Crystal	Symmetry	System	Theory	Remark	Result	lab value
InHgBi2P2	Pm	-	DFT (r2SCAN)	-	average distance from the P site to its 6 nearest neighbors 2.823 Å	-
HfWSi2C4	P3m1	-	MS-PBEl	-	atomic volume 12 Å³ per atom	-
cubic Pt6MgAl	No. 225	-	DFT (r2SCAN)	-	ΔEf -0.7 eV/atom	-
hexagonal-diamond Ge	P63/mmc	+2.4% biaxial strain in the (0001) plane	DFT (r2SCAN)	-	atomic volume 24 Å³ per atom	unstrained Ge (Fd-3m): volume = 22.64 Å³/atom (298 K, diffraction)
BeCd3Te2Se2	Cmm2	-	Hartree-Fock+SOC	-	atomic volume 31 Å³ per atom	-
VFe2ZnN	P4/mmm	-	DFT (PBEsol)	not the ground state	net spin moment 0.2 Bohr magnetons per atom	-
triclinic Cs3KLi4O4	No. 1	-	DFT (PBEsol)	-	hole effective mass (harmonic mean over directions) 4.364 m_0; VRH shear modulus G 4.17 GPa; isotropic Young's modulus in the Voigt–Reuss–Hill (VRH) scheme 11.51 GPa; νH 0.379; longitudinal sound speed in the polycrystalline material 2.680 km/s	-
B2 CoSi	-	strained +2.25% in shear between [001] and [110]	DFT (PBEsol)	-	DOS near EF (about ±0.2 eV) 0.895 states/eV per atom; mean Fermi velocity ⟨vF⟩ 2.557 10⁵ m/s; spin polarization near EF -54.64 %; largest single-site spin moment (m_max) 0.498 μ_B; E_strain 1.356 meV per atom; shear stress τ 1.764 GPa	-
rhombohedral ZnAl2GeO6	No. 146	using the ZnAl2SnO6 cell parameters	BLYP	-	calculated minimum direct band gap 2.633 eV	-
monoclinic Ga2SnTe4	No. 12	using the Ga2GeTe4 cell parameters	hybrid DFT (HSE06)	doubtful: this method may have relaxed the cell to another structure than the given one	DOS near EF (about ±0.2 eV) 0.154 states/eV per atom	-
AlSiCN	P3m1	+1.5% biaxial strain in the (11-20) plane	DFT (PBEsol)	-	E_strain 6.717 meV per atom; mean in-plane stress (negative in compression) 6.888 GPa	-
rhombohedral Pb3Cd2S5	No. 166	-	DFT (PBEsol)	doubtful	electron effective mass 0.19 m_0	-
tetragonal Ru4Zn2GaGe	No. 123	-	DFT (r2SCAN)	-	DOS near EF (about ±0.2 eV) 1.034 states/eV per atom	-
FeCoNi2	P4/mmm	+2% biaxial strain in the (001) plane, other dimensions held	SCAN	-	DOS near EF (about ±0.2 eV) 0.569 states/eV per atom; mean Fermi velocity ⟨vF⟩ 4.208 10⁵ m/s; spin polarization near EF -49.18 %; largest single-site spin moment (m_max) 3.047 μ_B	-
WC-type MoN	P-6m2	+1.5% shear strain between [1-100] and [11-20]	PET-MAD-S 1.6 (machine-learned potential)	-	wavenumber of the lowest-lying optical phonon at the Brillouin zone centre (negative if imaginary) 305.6 cm⁻¹	-
Sn11C	P3m1	-	MACE-MPA-0 (machine-learned potential)	-	atomic volume 33 Å³ per atom	-